Within Boltzmann equation in PET-MAD, on a structure that the potential relaxed and DFT didn't, IrAlMgS₄ in Imma, #74 (temperature: 300) is found to have a mean LTC at room temperature (phonon Boltzmann equation, machine-learned force field) of 14.79 W/m-K, a largest principal value of the lattice thermal conductivity tensor at room temperature (machine learning interatomic potential, phonon BTE) of 18.62 W/m-K, a smallest principal value of the MLIP-based BTE lattice thermal conductivity tensor at room temperature of 11.52 W/m-K, a κph anisotropy ratio (max/min, 300 K, MLFF + BTE) of 1.62, a mean lattice contribution to the thermal conductivity at room temperature with all elements monoisotopic (Boltzmann equation, machine-learnt potential) of 14.95 W/m-K and an average fractional linewidth Γ/ω at room temperature from the phonon BTE with an ML potential of 0.74 %.
Within r2SCAN meta-GGA, MgSrLi₂F₆ in R3, #146 is found to have a density ρ of 3.53 g/cm3, an E_compound − E_competing phases of 83 meV per atom and a cohesive energy per atom of 4.80 eV atom⁻¹.
Ni₂LuO₄ in Fd-3m, #227 was studied in r2SCAN meta-GGA, where its variation of reflectance R with polarisation at 633 nm equals 0 points, its avg. imaginary dielectric constant from band-to-band transitions (800–2500 nm) equals 3.1, its average C_abs/V of a small sphere in water (λ = 700–1350 nm) equals 11.4 μm² per μm³ and its average C_abs/V of a small sphere in water (λ = 400–700 nm) equals 8.7 μm² per μm³.
Within HSE06 hybrid DFT, silica in R-3c, #167 is found to have a calculated smallest direct gap of 7.85 eV. In experiments on SiO2 (P42/mnm), the optical gap is 8.75 eV (single crystal, 290 K, optical absorption threshold).
Mo₂TiC₂(011) surface in Cmcm, #63 was studied in r2SCAN meta-GGA, where its work function equals 3.83 eV.
Within r2SCAN meta-GGA, PtAl3O6H2 in P-3m1 is found to have a density ρ of 6.07 g/cm3, an E_compound − E_competing phases of 25 meV per atom, a cohesive energy per atom of 5.56 eV atom⁻¹ and a DOS at the Fermi level of 0.04 per eV per atom.
Sn₄Sb in R-3m, #166 was studied in r2SCAN meta-GGA, where its formation energy equals 0.09 eV atom⁻¹.
Within Boltzmann equation in the hybrid HSE06, with Pt's mass set to 72.6, PtGeO₄ in Fdd2, #43 (temperature: 300, mass of: Pt, mass: 72.6) is found to have an average lattice thermal conductivity at room temperature from the Boltzmann transport equation (HSE06, mass of one element changed) of 34.80 W/m-K, a largest eigenvalue of the κl tensor at room temperature (Peierls–Boltzmann equation, HSE06, mass of one species rescaled) of 48.79 W/m-K, a lattice thermal conductivity along the least conductive direction at room temperature (BTE, HSE06, atomic mass of one element changed) of 27.81 W/m-K, a lattice thermal conductivity anisotropy ratio κ_max/κ_min at room temperature (BTE, HSE06, one element's mass changed) of 1.75, an isotopically pure κ_lat at room temperature (orientational average, phonon BTE, HSE06, mass substitution on one element) of 36.04 W/m-K and a mean relative phonon linewidth at room temperature (BTE, HSE06, one element's mass changed) of 0.61 %.
CuSiSe in P-3m1 was studied in r2SCAN+rVV10, where its density ρ equals 4.79 g/cm3, its E_compound − E_competing phases equals 192 meV per atom, its cohesive energy per atom equals 3.98 eV atom⁻¹ and its DOS at the Fermi level equals 0.15 per eV per atom.
Cd₂Si₂As₃P in C2, #5 was studied in r2SCAN, of the electrons alone, at long wavelengths, where its birefringence Δn equals 0.034 and its index of refraction equals 3.300.
Within r2SCAN meta-GGA, TiAgBaSbO₆ in F-43m, #216 is found to have a magnetic moment per atom of 0.00 μB/atom.
MnMgB₄(021) surface in Cmmm, #65 was studied in r2SCAN meta-GGA, where its work function equals 4.06 eV.
HgCdS2 in I-42d (temperature: 300) was studied in r2SCAN+rVV10, where its lattice thermal conductivity along the most conductive direction at room temperature (BTE, r2SCAN) equals 0.72 W/m-K, its r2SCAN-BTE orientationally averaged lattice thermal conductivity at room temperature in the isotopically pure limit equals 0.66 W/m-K, its relative weight of four-phonon processes in the scattering of heat-conducting phonons at room temperature from r2SCAN with van der Waals interactions equals 40 %, its cutoff MFP giving half of the total lattice thermal conductivity at room temperature by the BTE with the r2SCAN meta-GGA equals 5.0 nm, its a-axis lattice thermal conductivity at room temperature (r2SCAN, phonon BTE) equals 0.63 W/m-K and its r2SCAN lattice thermal conductivity κL in the b direction at room temperature from the phonon Boltzmann equation equals 0.63 W/m-K.
Within r2SCAN meta-GGA, Bi₄CoMn₇Sb₄ in P-1, #2 is found to have a density ρ of 8.16 g/cm3, a cohesive energy per atom of 3.01 eV atom⁻¹ and a DOS at the Fermi level of 0.349 per eV per atom.
Within r2SCAN meta-GGA, Cu₂Ag₂BaTlSe₄(021) surface in Cmm2, #35 is found to have a surface energy per unit area of 0.39 J m⁻².
rucklidgeite (Bi₂PbTe₄) (temperature: 600, bands: hse06, carriers: holes, doping: 19) was studied in r2SCAN's bands fitted to HSE06's (with spin-orbit coupling), where its SOC-included HSE06 gap of the input bands equals 0.11 eV.
Within r2SCAN meta-GGA, Rb2Si2O5 in P42/nmc is found to have a formation energy of -2.69 eV atom⁻¹. As measured, Rb2Si2O5 (phase not stated) has a formation enthalpy of -587.5 kcal/mol (298 K).
Co₃Mn₂VGe₃ in Pnma, #62 was studied in r2SCAN meta-GGA, where its shear modulus equals 69 GPa and its elastic modulus equals 180 GPa.
Within r2SCAN+rVV10, W₂VSe₂S₂ in P-1, #2 (remark: without LO-TO splitting) is found to have a top zone-centre optical mode of 345 1/cm.
Within r2SCAN+U, TcCr₂O₆ in P4₂/mnm, #136 is found to have a magnetic moment per atom of 0.78 μB/atom.
ZnCuLuAs₂ in P3m1, #156 (temperature: 900, bands: hse06, carriers: holes, doping: 19) was studied in AMSET without the carriers' screening of phonons (r2SCAN's bands fitted to HSE06's, with spin-orbit coupling), where its AMSET-predicted Seebeck coefficient α at nh = 10¹⁹ cm⁻³ and T = 900 K equals 237 μV K⁻¹, its (S²σ)_max for hole doping (AMSET, T = 900 K) equals 38.3 μW/(cm K²), its p-type PF_max (AMSET, best axis, 900 K) equals 38.9 μW/(cm K²), its p-type power factor anisotropy at 900 K (AMSET, best-axis peak over worst-axis value at the same doping) equals 1.0 and its ZT_max (p-type, T = 900 K, κph assumed) equals 1.04.
Within r2SCAN meta-GGA, Ra8Hg4Sn3Bi in P4/mmm is found to have a density ρ of 8.01 g/cm3, an E_compound − E_competing phases of 80 meV per atom, a cohesive energy per atom of 2.22 eV atom⁻¹ and a DOS at the Fermi level of 0.53 per eV per atom.
Within r2SCAN+U, the (331) surface of Lu2Ni2O7 in Fd-3m (no spin) (remark: may be polar) is found to have a surface energy per unit area of 1.69 J m⁻².
Within r2SCAN meta-GGA, LiZn5Sn5VN12 in Pc is found to have a volume per atom of 13.1 Å³ per atom.